Simulation summary

* Hf$_3$S$_8$V (space group #164): HSE03 largest atomic spin magnetic moment 1.125 Bohr magnetons
* Ba$_2$S$_6$TiV (space group #164): DFT-PBE largest atomic spin magnetic moment 0.223 Bohr magnetons
* Gd2Rh5B4 (space group Fmmm): PBE+U largest atomic spin magnetic moment 6.960 Bohr magnetons
* Hg$_2$MnS$_3$ (space group #119): DFT-PBE largest atomic spin magnetic moment 4.436 Bohr magnetons
* BiCrO$_3$ (space group #155), -2% uniaxial strain parallel to [0001]: PBE+U largest atomic spin magnetic moment 2.945 Bohr magnetons [experiment: unstrained BiCrO3 (monoclinic distorted perovskite, C2/c): ordered moment 2.55 μB (powder, for Cr, neutron diffraction)]
* Al$_8$LaMn$_4$ (space group #139): DFT-PBE largest atomic spin magnetic moment 2.090 Bohr magnetons
* NaLiCr2F8 (space group Immm): revPBE largest atomic spin magnetic moment 2.770 Bohr magnetons
* IrLi$_3$NiO$_5$ (space group #2): PBE+U largest atomic spin magnetic moment 1.730 Bohr magnetons
* F$_6$Mn$_2$Na (space group #150): DFT (r2SCAN) largest atomic spin magnetic moment 4.540 Bohr magnetons
* LaLiO$_4$V (space group #129), alternating spin-up and spin-down (100) planes: PBEsol+U largest atomic spin magnetic moment 0.712 Bohr magnetons, total energy referenced to the ferromagnetically initialised calculation 0.54 meV per V atom
* F$_4$Li$_2$Mn (space group #65), ε$_{biax}$ = +2% in the (001) plane: DFT-PBEsol largest atomic spin magnetic moment 4.546 Bohr magnetons, energy relative to the unstrained structure 1.881 meV atom⁻¹, mean biaxial stress (tension positive) 1.840 GPa
* Cu$_3$MgO$_4$ (space group #215), at 4 gigapascals: DFT-PBE largest atomic spin magnetic moment 0.535 Bohr magnetons
* NiPSe$_3$ (space group #146): DFT (LDA) largest atomic spin magnetic moment 0.883 Bohr magnetons
* B$_2$FeY (space group #62): DFT-PBE largest atomic spin magnetic moment 1.110 Bohr magnetons
* alpha-MnTe (space group P63/mmc), -3% biaxial strain in the (0001) plane: SCAN largest atomic spin magnetic moment 4.176 Bohr magnetons [experiment: unstrained MnTe (P63/mmc): ordered moment 4.35 μB (single crystal, for Mn, single-crystal neutron diffraction at 90 K)]
* Cr$_2$CuO$_4$ (space group #227): HSEsol largest atomic spin magnetic moment 2.371 Bohr magnetons [experiment: Cr2CuO4 (Fddd): ordered moment 2.61 μB (for Cr, 2 K, neutron powder diffraction)]
* Ti2Cl3Br3, sheet, +1% biaxial strain in its plane: DFT-PBEsol largest atomic spin magnetic moment 0.733 Bohr magnetons, energy relative to the unstrained structure 0.273 meV atom⁻¹, average in-plane stress (tensile positive) 0.376 N/m
* BiBr$_6$V, 2D slab, ε$_{xx}$ = +3%, other strain components zero, x ∥ shortest lattice vector: DFT-PBE largest atomic spin magnetic moment 1.924 Bohr magnetons, energy relative to the unstrained structure 2.390 meV atom⁻¹, uniaxial stress (tension positive) 0.509 N/m
* K$_4$NiPt (space group #166): LDA (VWN) largest atomic spin magnetic moment 0.132 Bohr magnetons
* hexagonal Gd$_2$O$_3$ (space group #164): DFT-PBE largest atomic spin magnetic moment 6.880 Bohr magnetons
* Ca$_3$Co$_2$P$_4$Pt$_2$ (space group #164): DFT-PBE largest atomic spin magnetic moment 0.180 Bohr magnetons
* LiNiIrO4 (space group P1): PBE+U largest atomic spin magnetic moment 1.790 Bohr magnetons
* CdMnTe$_2$ (space group #160), ferromagnetic order: mBJ largest atomic spin magnetic moment 4.379 Bohr magnetons
* O$_6$Pb$_2$RuTi (space group #87), +0.8% uniaxial strain parallel to [001]: hybrid DFT (HSE06) largest atomic spin magnetic moment 1.146 Bohr magnetons
* Na2CuF4 (space group P21/c), +2% uniaxial strain along [010]: SCAN largest atomic spin magnetic moment 0.776 Bohr magnetons
* V3Pb4O13Se (space group R3m): DFT (r2SCAN) largest atomic spin magnetic moment 1.000 Bohr magnetons
* Co$_2$NiSn$_2$Y (space group #189): DFT-PBE largest atomic spin magnetic moment 0.450 Bohr magnetons
* Sr7NiPt2O12 (space group R32): DFT (r2SCAN) largest atomic spin magnetic moment 1.650 Bohr magnetons
* HfS$_8$VZr$_2$ (space group #115): DFT-PBE largest atomic spin magnetic moment 1.372 Bohr magnetons
* FeO$_4$V (space group #65): DFT-PBEsol (remark: doubtful) largest atomic spin magnetic moment 1.409 Bohr magnetons [experiment: FeO4V (P-1): ordered moment 4.51 μB (for Fe, the largest of three sites, along the ellipse's major axis, at 2 K, by neutron diffraction)]
* Fe (space group Fm-3m): AM05 (remark: doubtful) largest atomic spin magnetic moment 0.340 Bohr magnetons [experiment: Fe (γ, Fm-3m): ordered moment 0.7 μB (for Fe, neutron diffraction)]
* Bi$_2$IO$_4$Pr (space group #123), at 4 gigapascals: PBE+U largest atomic spin magnetic moment 1.906 Bohr magnetons